r2SCAN run on W3CoB3 (Cmcm) finished: volume = 10.2 Å³/atom; vs experiment: volume = 10.24 Å³/atom (diffraction)
r²SCAN+rVV10 run on cubic Rh2MgSb (#225) finished: volume = 15.5 Å³/atom
r²SCAN+rVV10 run on perovskite LuNdO3 finished: volume = 14.1 Å³/atom
r²SCAN+rVV10 run on monoclinic Pt3Co7 (#12) finished: volume = 12.3 Å³/atom